DFT results

## C17H10FN3O2 [P-1]
GW (G0W0 from r²SCAN) results
calculated E_g (direct): 4.139 eV

## Mg2Pb5Se2Te5 [R3m]
PBEsol results
remark: doubtful: the gap is so narrow that the bands may be crossed or inverted
calculated E_g (direct): 0.479 eV

## BaAl2ZrO6 [R32]
r2SCAN results
calculated E_g (direct): 3.551 eV

## TlGaF6 [R-3], +3% biaxial strain in the (0001) plane
WC results
calculated E_g (direct): 2.900 eV

## zinc-blende CdS [F-43m]
LDA results
calculated E_g (direct): 0.949 eV
lab value: band gap 2.5 eV (β, zincblende)

## PbGe3SSe3 [Cm], -2.25% uniaxial strain along [010], other dimensions held
vdW-DF2 results
calculated E_g (direct): 0.997 eV

## cubic antiperovskite Ca₃GeO
r2SCAN results
calculated E_g (direct): 0.238 eV
lab value: Ca3GeO (Imma): band gap 0.8 eV (powder, diffuse reflectance)

## orthorhombic In₅PAs₃Sb [Imm2]
HSE12s+SOC results
calculated E_g (direct): 0.234 eV

## monoclinic HfSnPtTe₆ [Cm]
sX-LDA results
calculated E_g (direct): 0.599 eV

## orthorhombic Ga₂PSb [Pmc2₁]
HSE06 results
calculated E_g (direct): 0.862 eV

## triclinic C₄H₁₂Br₆O₄Ta₂ [P-1]
vdW-DF2 results
calculated E_g (direct): 2.308 eV

## tetragonal Rb₂NaLaF₆ [I4/m]
LDA results
calculated E_g (direct): 6.255 eV